Calculated properties

Formula & Space group & System & Functional & Remark & Result & experimental value \\
\hline
BN & Fmm2 & +1.5% biaxial strain in the (010) plane & rev-vdW-DF2 & - & lattice constant a 2.550 Å; cell length b 6.565 Å; cell length c 4.410 Å; mass density 2.233 g/cm3; avg. NN distance r_NN 1.471 Å; minimum first-shell distance around N 1.471 Å & unstrained BN (cubic, F-43m): density 3.47 g/cm³ (298 K) \\
WMoS4 & - & atomically thin sheet & PBEsol & - & calculated VBM–CBM gap 1.70 eV & - \\
Au2CuSn & No. 156 & - & PET-OMat-S (machine-learned potential) & - & lowest Γ-point phonon frequency excluding acoustic modes (imaginary reported as negative) 57.30 cm^-1 & - \\
NbW4MoC6 & No. 187 & biaxial ε_∥ = -1%, (0001) plane & PBEsol & - & perpendicular strain ε_⊥ along the (0001) normal 0.380 % & - \\
Cd2MnGeO5 & No. 129 & - & r2SCAN & - & net magnetic moment μ 0.00 Bohr magnetons per atom & - \\
elpasolite dipotassium sodium hexafluoroaluminate & - & ε_biax = +2% in the (111) plane, all other strains zero & r2SCAN & - & lowest Γ-point phonon frequency excluding acoustic modes (imaginary reported as negative) 51.91 cm^-1; average high-frequency dielectric constant 1.922; long-wavelength index of refraction (isotropic average) 1.387; birefringence Δn (n_e − n_o) 0.000 & unstrained K2NaAlF6 (Fm-3m): refractive index 1.376 (at 589 nm) \\
ScSbSe2Te & - & atomically thin sheet & PBE & doubtful & conduction band minimum below the vacuum level 4.71 eV & - \\
Pb6ZnTe7 & No. 166 & - & PBEsol & - & heat of formation -0.32 eV per atom & - \\